At the DFT-r2SCAN level, C54 Al2Ru (remark: without LO-TO splitting) shows a top zone-centre optical mode of 477 cm^-1. According to AM05, LaIr (space group C2/m) has a density of states N(E) averaged over approximately EF ± 0.4 eV of 0.959 states/eV per atom. At the r²SCAN+rVV10 level, RaSrF2 (space group R-3m) shows a volume of 29.7 Å³/atom. At the DFT-r2SCAN level, Bi2GeO5 (space group Cmc2_1) (+2% (001) biaxial strain) shows a d_max from O to its first coordination shell of 2.838 Å and an out-of-plane strain normal to (001) of -0.671 %. At the DFT-HSE06 level, O5Ta2 (space group Pmmn) (+2% [001] uniaxial strain) shows a calculated Eg of 4.11 eV. Experiment gives unstrained O5Ta2 (Amm2) a band gap of 4.0 eV (powder, diffuse reflectance). At the DFT (LDA) level, InAu2Sb (space group R-3m) (remark: doubtful: it relaxed to a cell whose proportions differ from the given one's by over 8%) shows an enthalpy of formation of -0.01 eV/atom. According to MACE-MPA-0 (machine-learned potential), AlAs4Ga4N (space group R3m) has an enthalpy of formation of -0.27 eV/atom. At the r²SCAN+D3(BJ) level, F4Ge (space group I-43m) (at 6 gigapascals) (remark: without LO-TO splitting) shows a top zone-centre optical mode of 770 cm^-1. At the SOGGA11 level, CaCdHP (space group R-3m) shows a volume of 20.0 Å³/atom. At the SG4 level, wurtzite AlAs (-3.6% [0001] uniaxial strain, lateral dimensions fixed) shows a strain energy Es of 14.10 meV atom⁻¹ and a σ_uniaxial (tensile > 0) of -5.542 GPa. According to r²SCAN+rVV10, PtAlF6 (space group C2/m) (remark: doubtful: two programs disagree under rVV10) has a b-axis length of 8.176 Å. At the DFT-PBEsol level, Li2CaThTe4 (space group P2/m) (remark: doubtful) shows a ⟨ε∞⟩ of 8.309 and a directionally averaged long-wavelength refractive index of 2.882. According to DFT-r2SCAN, Be4CdTe5 (space group I-4m2) has a CBM effective mass of 0.38 m_e. According to DFT-HSE06, Ca4PbTe5 (space group I4/mmm) (at 0.5 gigapascals) has a calculated Eg of 1.71 eV. At the optB88-vdW level, CaHg2 (space group C2/m) shows a density of states N(E) averaged over approximately EF ± 0.4 eV of 0.475 states/eV per atom. At the DFT-PBEsol level, BaLa3Pd (space group Pm-3m) (using the BaSr3Pd cell parameters) shows a density of states N(E) averaged over approximately EF ± 0.2 eV of 2.398 states/eV per atom. According to DFT-HSE06, PdSiY2 (space group Amm2) has a volume of 22.5 Å³/atom. At the DFT-PBEsol level, Al2GaInN4 (space group R-3m) (-1% (0001) biaxial strain) shows a strain energy Es of 3.583 meV atom⁻¹ and a mean biaxial stress (tension positive) of -5.940 GPa. At the DFT-PBEsol level, AlB3N4 (space group P-4m2) shows a volume of 6.9 Å³/atom. According to PET-OMAD-S+D3(BJ) (machine-learned potential), F2H4P2Sn (space group C2/m) (-3% (001) biaxial strain) has a strain energy Es of 5.080 meV atom⁻¹ and a mean biaxial stress (tension positive) of -2.023 GPa. At the r²SCAN+D4 level, CdLiNaO2 (space group P3m1) (+3% biaxial (11-20) strain at constant perpendicular cell length) shows a lowest optical phonon frequency at Γ (imaginary shown as negative) of 113.6 cm^-1, a ⟨ε∞⟩ of 3.903 and a directionally averaged long-wavelength refractive index of 1.976. At the DFT-HSE06 level, InOScSe2 (space group P4/nmm) shows a calculated Eg of 0.00 eV. According to DFT-r2SCAN, ordered Sn0.5Ge0.5C3 (space group P3m1) has a crystallographic density Dx of 5.574 g/cc, a ⟨dNN⟩ of 1.690 Å, a lattice parameter a of 2.992 Å, a cell parameter along the c axis of 10.12 Å and an average distance from the C site to its 4 nearest neighbors of 1.821 Å. At the DFT-PBEsol level, Sr2PbO4-type Cd2O4Sn ([001]–[010] shear strain: +3.6%) (remark: without LO-TO splitting) shows a top zone-centre optical mode of 588 cm^-1. At the DFT-PBEsol level, InSe2Y (space group Amm2) (remark: without LO-TO splitting) shows a top zone-centre optical mode of 208 cm^-1. According to DFT-r2SCAN, CFe2Ga2Y (space group P4/mmm) (+3% (001) biaxial strain) has an out-of-plane strain normal to (001) of -1.897 %. At the DFT-PBEsol level, SiTa (space group P2_13) (remark: without LO-TO splitting) shows a top zone-centre optical mode of 425 cm^-1. According to DFT-HSE06, Cd4S2SeTe (space group R3m) (+1.5% [1-100] uniaxial strain) has a calculated Eg of 0.73 eV. At the DFT (LDA) level, Al2GeS (space group I-42d) shows an elastic Debye temperature θD of 407.3 K. According to HSEsol, Mg2O7Sb2 (space group C2/m) has a calculated Eg of 4.25 eV. According to DFT-PBEsol, Bi2O2S (space group P-3m1) has a volume of 18.2 Å³/atom. According to DFT-r2SCAN, InMgZr2 (space group Cmmm) has a volume of 21.8 Å³/atom.